First-principles data

Calculations on Ir$_4$Sb$_4$TeS$_3$ [R3] with MS-B86bl yield a reciprocal of the direction-averaged inverse hole effective mass of 0.415 m₀ and a median energy of optical transitions of 3.555 eV.
Calculations on Na$_2$HgMnCl$_6$ (sodium mercury manganese chloride) [R3] (opposite spins on successive (10$\bar{1}$0) layers) with PBEsol yield a highest spin moment of any atom of 4.320 μ_B and a ΔE vs. FM start of -28.63 meV per Mn atom.
With TPSS, we obtain for VWIn intermetallic [P3m1] an E$_f$ of 0.27 eV atom⁻¹.
With r2SCAN+D4, we obtain for C$_{10}$H$_4$N$_2$S$_2$ [P2$_1$/c] a m$_e$* of 2.56 m₀.
Calculations on Cs$_3$VTe$_4$ (cesium vanadium telluride) [I$\bar{4}$3m] with LDA yield an E$_f$ of -0.72 eV atom⁻¹.
Calculations on Y3Sc3Al2N8 [R3m] with PBEsol yield a Hill shear modulus of 123.1 GPa, a Young's modulus E in the Hill approximation of 306.0 GPa, an elastic constant C$_{11}$ of 361.6 GPa, an elastic constant C$_{12}$ of 127.8 GPa, an elastic constant C$_{13}$ of 97.53 GPa and an elastic constant C$_{33}$ of 414.1 GPa.
With LDA, we obtain for a sheet of SnGeS3 (+1% biaxial strain in its plane) an electron affinity (EA) of 3.78 eV.
Calculations on NbIrSi (niobium iridium silicide) [F$\bar{4}$3m] with r2SCAN yield a Poisson's ratio (Voigt–Reuss–Hill average) of 0.314, an isotropic aggregate V$_P$ of 5.823 km/s, a polycrystalline transverse sound velocity of 3.030 km/s and a Debye temperature from elastic constants of 390.5 K.
With HSE03, we obtain for YTiNbIr2 [I-4m2] a cell volume per atom of 19.7 A^3/atom.
Calculations on Kr [Fm$\bar{3}$m] with MACE-MPA-0+D3(BJ) (machine-learned potential) yield a cell volume per atom of 49.0 A^3/atom.
With PBEsol, we obtain for AlGa$_3$Si$_4$O$_{14}$ [P1] a theoretical electronic band gap of 4.12 eV.
Calculations on Cd$_3$SbBr$_3$ [Pm$\bar{3}$m] with optB88-vdW yield a compression modulus of 42 GPa.
With HSE06, we obtain for Sc3Au2Al4 [C2/m] (on the lattice of Sc3Au2Ga4) an electronic density of states near the Fermi level (within about 0.2 eV) of 0.382 states/eV per atom.
With PBEsol, we obtain for In$_2$Ga$_7$ intermetallic [P$\bar{3}$1m] (remark: doubtful) an electronic density of states near the Fermi level (within about 0.2 eV) of 0.332 states/eV per atom.
As measured, unstrained NbNi3 (Pmmn) has a volume of 12.44 Å³/atom (diffraction). With PET-OMAD-S (machine-learned potential), we obtain for NbNi3 [Pmmn] (-3% uniaxial strain along [100]) a cell volume per atom of 11.8 A^3/atom.
Calculations on Ca$_2$GeS$_4$ [P2$_1$/m] (uniaxial strain ε = -2.4% along [001]) with HSE06 yield a theoretical minimum direct band gap of 3.352 eV, an elastic strain energy of 3.166 meV atom⁻¹ and a uniaxial stress (tension positive) of -1.778 GPa.
Calculations on Sn3GeO8 [C222] with rigid-ion Morse (force field) yield a compression modulus of 182 GPa.
With HSE06, we obtain for Bi$_3$SbV$_4$O$_{16}$ [P2] ((100) in-plane biaxial strain of +0.8%) a theoretical electronic band gap of 3.04 eV.
Calculations on 3R-GaSe (+1.5% strain along the [11$\bar{2}$0] axis, no transverse cell relaxation) with HSE06+D3 yield a nearest-neighbor distance averaged over all atoms of 2.455 Å, a shortest Se–neighbor distance in the first coordination shell of 2.460 Å and a longest Se–X distance (X = first-shell neighbor) of 2.470 Å.
Calculations on CrF$_6$ (chromium fluoride) [R$\bar{3}$] ((11$\bar{2}$0) in-plane biaxial strain of +0.75%) with LDA yield a cell volume per atom of 10.9 A^3/atom.
Calculations on LiLaPd intermetallic [P$\bar{6}$2m] (cell parameters taken from MgLaPd) with WC yield an electronic density of states near the Fermi level (within about 0.2 eV) of 0.635 states/eV per atom.
With r2SCAN, we obtain for MoAu$_5$ intermetallic [P$\bar{6}$2m] ((0001) in-plane biaxial strain of -1%) a cell volume per atom of 17.0 A^3/atom.
Calculations on Zr$_2$Ag$_5$ intermetallic [I4/mmm] with PBEsol yield an E$_f$ of -0.04 eV atom⁻¹.
Calculations on cubic Pb2NbIrO6 [#225] with PBEsol (remark: doubtful) yield a reciprocal of the direction-averaged inverse hole effective mass of 1.525 m₀.